1. cubic Cu<sub>3</sub>As [Pm-3m, No. 221]: r2SCAN V/N 12.7 A^3/atom [expt.: Cu3As (P-3c1): volume 13.48 Å³/atom (diffraction)]